First-principles data

triclinic Ba16CuAl6TaSb8S40 (P1, triclinic) | HSEsol | calculated fundamental gap including spin–orbit effects: 1.85 eV | density ρ: 4.26 g/cm^3 | E_compound − E_competing phases: 14 meV per atom
TlAl7P8S32 (I-4) | HSE06+D3 | calculated fundamental gap including spin–orbit effects: 3.06 eV | density ρ: 2.69 g/cm^3 | E_compound − E_competing phases: 23 meV per atom
tetragonal Cu4Ga3AlTe8 (P-4, tetragonal) | HSE06 hybrid DFT | calculated fundamental gap including spin–orbit effects: 1.26 eV; vs experiment: CuAl0.25Ga0.75Te2 (alloy, I-42d): band gap 1.34 eV (nanostructure)
Ca26ZrC27Se9 (P-6m2) | B3LYP | calculated fundamental gap including spin–orbit effects: 1.56 eV | density ρ: 2.95 g/cm^3 | E_compound − E_competing phases: 112 meV per atom